Within HSE, YAu3 [Pmmn] is found to have an a-axis length of 5.023 angstrom, a unit-cell parameter b of 6.148 angstrom and a c-axis lattice parameter of 5.135 angstrom. Rb₂TeI₆ [Fm3̄m] was studied in r2SCAN+rVV10, where its a-axis length equals 11.579 angstrom. Within PBE+D3, BaH2 [Pnma] is found to have an a-axis length of 6.700 angstrom, a unit-cell parameter b of 4.118 angstrom and a c-axis lattice parameter of 7.761 angstrom. When it is measured, a = 6.792, b = 4.168, c = 7.858 Å (diffraction, on the paper's own axes). NdB₄ [P4/mbm] was studied in DFT-LDA, where its a-axis length equals 7.139 angstrom and its c-axis lattice parameter equals 4.058 angstrom. Measurements on it find a = 7.22, c = 4.103 Å (295 K, powder XRD). Within HSE06+D3, Mn₃Sn [P6₃/mmc] (remark: D3 may have made this false) is found to have an a-axis length of 5.854 angstrom and a c-axis lattice parameter of 4.704 angstrom. In experiments on it, a = 5.66, c = 4.53 Å (hexagonal DO19). HfAu [P4/nmm] was studied in rVV10, where its a-axis length equals 3.533 angstrom and its c-axis lattice parameter equals 6.415 angstrom. In experiments on it, a = 3.46 Å (TiCu type (B11)). Within optB88-vdW, B2 ScRh is found to have an a-axis length of 3.217 angstrom. In experiments on it, a = 3.206 Å (experimental lattice constant quoted from earlier work). Within r2SCAN0, WTe2 [Pmn21] is found to have an a-axis length of 3.483 angstrom, a unit-cell parameter b of 6.276 angstrom and a c-axis lattice parameter of 15.159 angstrom. Measurements on WTe2 (Pmn21) find a = 3.496, b = 6.282, c = 14.073 Å (orthorhombic Td, earlier experimental lattice parameter, on the paper's own axes). Within r²SCAN, K₂AgVS₄ [Fddd] is found to have an a-axis length of 5.802 angstrom, a unit-cell parameter b of 13.041 angstrom and a c-axis lattice parameter of 22.320 angstrom. Experimentally, it has a = 5.807, b = 12.939, c = 22.296 Å (diffraction, on the paper's own axes). Within GGA-PBEsol, Bi2O2Se [I4/mmm] is found to have an a-axis length of 3.875 angstrom and a c-axis lattice parameter of 12.158 angstrom. As measured, Bi2O2Se (I4/mmm) has a = 3.88, c = 12.16 Å (tetragonal layered). B2 HfRu was studied in PBE+D3, where its a-axis length equals 3.219 angstrom. As measured, it has a = 3.225 Å (diffraction). tetragonal zircon BiVO₄ was studied in HSE06+D3, where its a-axis length equals 7.240 angstrom and its c-axis lattice parameter equals 6.387 angstrom. Measurements on it find a = 7.3, c = 6.457 Å (zircon).